Calculated properties

Q: What does r2SCAN meta-GGA give for Ca$_6$Ti$_5$GeO$_{18}$ in P2$_1$/c (remark: without LO-TO splitting)?
A: The maximum zone-center phonon frequency (no LO-TO splitting) is 820 1/cm.

Task: estimate the strained cells' levels (r2SCAN, without spin-orbit coupling) result for CuBe$_2$BS$_4$ in Pc (temperature: 300, bands: hse06, carriers: holes, doping: 19).
Answer: valence-band deformation potential 1.7 eV

Task: estimate the r2SCAN+rVV10 result for frohbergite (iron ditelluride).
Answer: V/N 20.9 Å³ per atom
In experiments on it, the volume is 21.44 Å³/atom (diffraction).

Task: estimate the r2SCAN meta-GGA result for lithium silicofluoride (Li$_2$SiF$_6$) in P$\bar{3}$1m (remark: without LO-TO splitting).
Answer: maximum zone-center phonon frequency (no LO-TO splitting) 704 1/cm